DFT results

At the r²SCAN level, Nb$_5$MoC$_3$As$_3$ in P3m1, no. 156 shows a volume of 14.2 A^3/atom. At the PET-MAD-S 1.6 (machine-learned potential) level, Ga$_4$Al$_4$N$_7$Sb in Pm, no. 6 shows a volume of 13.0 A^3/atom. In the lab, unstrained TaMoN (P4/nmm) shows a volume of 12.34 Å³/atom (diffraction). At the GGA-PBEsol level, TaMoN in P4/nmm, no. 129 ((110) plane strained biaxially by -2.25%) shows a volume of 11.8 A^3/atom. At the GGA-PBE level, Ga$_2$AlP$_2$As in P3m1, no. 156 shows a volume of 22.0 A^3/atom. According to MACE-MPA-0 (machine-learned potential), ordered Sc$_{0.5}$In$_{0.5}$N in R$\bar{3}$m, no. 166 ((0001) plane strained biaxially by -2%) has a volume of 11.8 A^3/atom. At the LDA level, IrHf$_2$NbO$_8$ in Cmm2, no. 35 (-2.4% uniaxial strain parallel to [100]) shows a volume of 11.4 A^3/atom. At the GGA-PBE level, Sc$_2$MnFeO$_6$ in Fm$\bar{3}$m, no. 225 shows a volume of 10.3 A^3/atom. According to GGA-PBE, InAl$_4$BN$_6$ in P3m1, no. 156 has a volume of 10.7 A^3/atom.